DFT results

* SrMg5Sb4 (space group P-3m1): rMS-RPBEl average volume per atom 29.1 A^3/atom
* delafossite LaCuO2 (space group R-3m), +2.4% biaxial strain in the (0001) plane: hybrid DFT (HSE06) average volume per atom 18.6 A^3/atom; vs experiment: unstrained LaCuO2 (R-3m): volume = 18.10 Å³/atom (diffraction)
* IrRh7 (space group Fm-3m): r²SCAN+rVV10 average volume per atom 13.6 A^3/atom
* TlPbGaBr6 (space group P3): MS2 average volume per atom 33.9 A^3/atom
* Sn4C3Ge (space group I-42m): vdW-DF-cx average volume per atom 19.3 A^3/atom
* B1 SrSe: DFT (r2SCAN) average volume per atom 30.9 A^3/atom; vs experiment: volume = 30.23 Å³/atom (diffraction)
* Zn2Pb2SeS3 (space group Pm): SevenNet-0 (machine-learned potential) average volume per atom 25.5 A^3/atom
* LaSc2NO2 (space group P-3m1): DFT (PBEsol) average volume per atom 12.5 A^3/atom